Computed values

Mo [Im-3m] | RPBE | volume 16.1 A^3/atom; vs lab value: volume 15.57 Å³/atom (diffraction)
Mn-Fe-Ni compound MnFeNi [P3m1], -0.75% uniaxial strain parallel to [0001] | MEAM (force field) | volume 11.7 A^3/atom
MgCdSSe [P3m1] | WC | ΔH$_{f}$ -0.94 eV per atom
vanadium ruthenium niobium oxide VRu$_{2}$NbO$_{8}$ [Pm], lattice fixed to that of VTa$_{2}$NbO$_{8}$ | DFT-PBEsol | magnetization M 0.13 μB/atom
MgCdS2 [R3m], +1% biaxial strain in the (0001) plane | DFT-PBEsol | lowest optical-branch frequency at the BZ center (negative for an imaginary mode) 60.15 cm-1
Si$_{2}$GeSn [P3m1] | PET-MAD-S 1.6 (machine-learned potential) (remark: without LO-TO splitting) | ω$_{max}$(Γ) 456 cm-1
barium lead hafnium oxide BaPbHf$_{2}$O$_{6}$ [P4/mmm], -2.4% isotropic strain within the (001) plane | HSE06@PBE | calculated direct gap E$_{g}$,dir 4.762 eV
Ga$_{2}$TeSe [P3m1] | PET-OMat-S (machine-learned potential) (remark: doubtful: it includes the strain energy of another functional's geometry) | energy relative to the P-6m2 ordering with 30% unlike pairs 0.216 meV per atom
potassium lanthanum vanadium oxide KLaV$_{2}$O$_{6}$ [P4/mmm] | MACE-MPA-0 (machine-learned potential) | lowest optical-branch frequency at the BZ center (negative for an imaginary mode) -186.9 cm-1
Cr-Tl compound Cr$_{2}$Tl [I4/mmm], -1.5% isotropic strain within the (001) plane | DFT-PBE | D(E) averaged from about 0.2 eV below to about 0.2 eV above E$_{F}$ 0.965 states/eV per atom | Fermi-surface average of v$_{F}$ 2.855 10⁵ m/s | strain energy per atom 2.658 meV per atom | mean in-plane stress σ$_{∥}$ (positive = tensile) -1.856 GPa
HfTiO$_{4}$ (hafnium titanate) [P2$_{1}$2$_{1}$2], [100]–[010] shear strain: +3% | DFT-HSE06 | calculated direct gap E$_{g}$,dir 4.293 eV
ScAlO$_{3}$ (scandium orthoaluminate) [R32], +1.5% isotropic strain within the (10-10) plane | GW (G0W0 from PBE) | calculated direct gap E$_{g}$,dir 7.015 eV
B$_{5}$NP$_{2}$As$_{2}$ [R3m] | r2SCAN+rVV10 (remark: doubtful: the gap is so narrow that the bands may be crossed or inverted) | calculated direct gap E$_{g}$,dir 0.096 eV
M'-type lutetium orthotantalate, +1.5% [010] uniaxial strain, lateral dimensions fixed | LAK | hole effective mass (harmonic mean over directions) 1.873 m₀
InGaNAs [R3m], -2% uniaxial strain along [0001] | DFT-PBE | a-axis lattice constant 3.829 angstrom | lattice parameter c 18.39 angstrom | mass density 5.833 g/cc | mean nearest-neighbour (NN) spacing 2.150 angstrom | shortest Ga–neighbor distance in the first coordination shell 1.952 angstrom | longest center-to-vertex distance in the Ga coordination polyhedron 1.952 angstrom
IrPt$_{3}$Ge$_{2}$Si$_{2}$ [Pm], +1% isotropic strain within the (001) plane | rev-vdW-DF2 | calculated E$_{g}$ 0.00 eV
tetragonal indium(II) telluride [I4/mcm] | DFT-PBE | volume 33.7 A^3/atom; vs lab value: InTe (Fm-3m): volume 29.22 Å³/atom (diffraction)
Rb$_{2}$Cs$_{2}$PCl [R-3m] | DFT (LDA) | C$_{44}$ 5.35 GPa | Poisson's ratio (Voigt–Reuss–Hill average) 0.317 | longitudinal sound velocity v$_{l}$ (polycrystalline) 2.460 km s⁻¹ | transverse acoustic velocity v$_{T}$ in polycrystalline form 1.275 km s⁻¹ | Debye temperature from elastic wave velocities 122.7 K
PbZrO$_{2}$Se [P4/mmm] | DFT-PBEsol | hole effective mass (harmonic mean over directions) 0.169 m₀
VS$_{2}$ (vanadium(IV) sulfide), nanosheet | DFT-PBE | E$_{vac}$ − E$_{CBM}$ 5.89 eV
SiO2 [P6222] | DFT (LDA) | lowest optical-branch frequency at the BZ center (negative for an imaginary mode) -84.89 cm-1
HfZrPdPtSi2 [Pmc21], +0.8% biaxial strain in the (010) plane | DFT-PBEsol | a-axis lattice constant 3.897 angstrom | lattice parameter b 7.492 angstrom | lattice parameter c 6.604 angstrom | mass density 10.81 g/cc | mean nearest-neighbour (NN) spacing 2.561 angstrom | shortest Pd–neighbor distance in the first coordination shell 2.459 angstrom
Na2MgSn [P63/mmc], +1% uniaxial strain along [0001] | MACE-MPA-0+D3(BJ) (machine-learned potential) (remark: without LO-TO splitting) | ω$_{max}$(Γ) 234 cm-1
hcp columbium | RPBE | volume 19.0 A^3/atom; vs lab value: Nb (Im-3m): volume 17.98 Å³/atom (diffraction)
TiZrGe [Cmcm], -1.2% biaxial strain in the (001) plane | RPBE | volume 18.6 A^3/atom
indium yttrium nitride In$_{5}$YN$_{6}$ [P31m] | PET-MAD-S 1.6 (machine-learned potential) | volume 16.0 A^3/atom
In-Ga-Bi compound In$_{3}$GaBi$_{4}$ [P-43m] | WC | volume 36.9 A^3/atom
ZrSiC$_{2}$ [P3m1] | DFT-PBE (remark: doubtful) | one-third of the trace of the high-frequency dielectric tensor 13.10 | n$_{avg}$ (long-wavelength limit, mean over directions) 3.619
AlB$_{3}$N$_{4}$ [Imm2], 0.5 GPa | PBE+D3(BJ) | longest center-to-vertex distance in the N coordination polyhedron 1.568 angstrom | volume change -1.695 %
platinum palladium nickel silicide PtPd$_{2}$NiSi$_{4}$ [Pm] | PET-OMat-S (machine-learned potential) | ΔH$_{f}$ -0.54 eV per atom
W$_{4}$SSe$_{7}$ [Cm], -1.5% uniaxial strain parallel to [100] | GFN1-xTB (tight binding) | strain energy per atom 1.012 meV per atom | σ (uniaxial, tension positive) -1.230 GPa
Ge$_{2}$SiN$_{4}$ [Pm] | B3LYP | calculated E$_{g}$ 5.12 eV